{"compound": "Cr3Ir", "space_group": "Pm-3n", "experimental value": "volume 12.85 Å³/atom (diffraction)", "method": "mBEEF", "mean atomic volume [Å^3/atom]": 11.8}
{"compound": "Rh₃Co₈", "space_group": "C2/m", "method": "SevenNet-0 (machine-learned potential)", "mean atomic volume [Å^3/atom]": 11.7}
{"compound": "PbLi₄P₂", "space_group": "R-3m", "method": "GGA-PBEsol", "mean atomic volume [Å^3/atom]": 18.7}
{"compound": "Al₆Co₆Ti", "space_group": "Immm", "system": "(001) in-plane biaxial strain of +2%", "method": "EAM (force field)", "remark": "doubtful: it relaxed to a cell whose proportions differ from the given one's by over 8%", "mean atomic volume [Å^3/atom]": 14.9}
{"compound": "La2FeZnO6", "space_group": "R-3", "method": "r²SCAN", "mean atomic volume [Å^3/atom]": 11.9}
{"compound": "MnAu4Mg3", "space_group": "I4/mmm", "method": "BEEF-vdW", "mean atomic volume [Å^3/atom]": 18.1}
{"compound": "InSb3STe5", "space_group": "Cm", "method": "optB88-vdW", "mean atomic volume [Å^3/atom]": 32.9}
{"compound": "AgCa₂LiCl₆", "space_group": "R3", "system": "P = 2 GPa", "method": "r²SCAN", "mean atomic volume [Å^3/atom]": 23.3}
{"compound": "SiBi4Te7", "space_group": "P-3m1", "system": "at 8 GPa", "method": "BEEF-vdW", "mean atomic volume [Å^3/atom]": 29.5}
{"compound": "YC (yttrium monocarbide)", "space_group": "P-6m2", "method": "GGA-PBEsol", "mean atomic volume [Å^3/atom]": 16.2}
{"compound": "CdZnSnO4", "space_group": "Pmma", "system": "-1% uniaxial strain along [001]", "method": "r²SCAN", "mean atomic volume [Å^3/atom]": 12.9}
{"compound": "C6H3Cl2NO2", "space_group": "P21/m", "system": "at 4 GPa", "experimental value": "C6H3Cl2NO2 (P21/m) at ambient pressure: volume 13.26 Å³/atom (293 K, diffraction)", "method": "PET-OMat-S+D3(BJ) (machine-learned potential)", "mean atomic volume [Å^3/atom]": 10.4}